Computed values

LAK run on monoclinic In4P6S18 (P21/c), on the r2SCAN+rVV10 structure finished: calculated E_g = 2.32 eV
r²SCAN+rVV10 run on orthorhombic CdSb (Pbca) finished: calculated E_g = 0.33 eV; vs measured: band gap = 0.45 eV (298 K)
G0W0 from PBE run on rhombohedral AsI3 (R-3), on the r2SCAN+rVV10 structure finished: calculated E_g = 2.96 eV; vs measured: band gap = 2.54 eV (single crystal, linear extrapolation to 0 K)
HSEsol run on monoclinic CoP2 (P21/c) finished: calculated E_g = 0.63 eV; vs measured: band gap = 0.34 eV (powder, temperature dependence of resistivity)
HSEsol run on half-Heusler PtSnTi finished: calculated E_g = 1.36 eV
DD-RSH-CAM run on chalcopyrite MgSiP2 (I-42d), on the r2SCAN structure finished: calculated E_g = 2.18 eV; vs measured: band gap = 2.2 eV
HSEsol run on columbite CoNb2O6 finished: calculated E_g = 3.50 eV
HISS run on 1T-Te2Ti (P-3m1), on the r2SCAN+rVV10 structure finished: calculated E_g = 0.00 eV; vs measured: band gap = 0 eV (metallic, no gap)
PBEsol with ACBN0's U's run on TlCl (Pm-3m), on the r2SCAN+rVV10 structure finished: calculated E_g = 2.73 eV; vs measured: band gap = 3.2 eV (single crystal, luminescence excitation spectra)
PBE0 run on RbTiO(PO4) (Pna21) finished: calculated E_g = 5.69 eV; vs measured: optical gap = 3.44 eV (along a, polarized transmission)
HLE17 run on orthorhombic InNaO6Te2 (Pbca), on the r2SCAN structure finished: calculated E_g = 3.75 eV
HSE06+D3 run on tetragonal BH4Na (P42/nmc) finished: calculated E_g = 7.58 eV
LC-ωPBE run on layered Cs3I9Sb2, on the r2SCAN+rVV10 structure finished: calculated E_g = 5.57 eV; vs measured: band gap = 2.05 eV (layered perovskite)
CAM-B3LYP run on monoclinic P2S6Zn2 (C2/m), on the r2SCAN+rVV10 structure finished: calculated E_g = 5.97 eV; vs measured: band gap = 3.5 eV
G0W0 from r²SCAN, plus r²SCAN's shift by spin-orbit coupling run on wurtzite-derived N3PZn2, on the r2SCAN structure finished: calculated E_g = 4.42 eV; vs measured: band gap = 3.7 eV (powder, diffuse reflectance)
B3LYP run on alpha-MnMoO4 (C2/m) finished: calculated E_g = 3.94 eV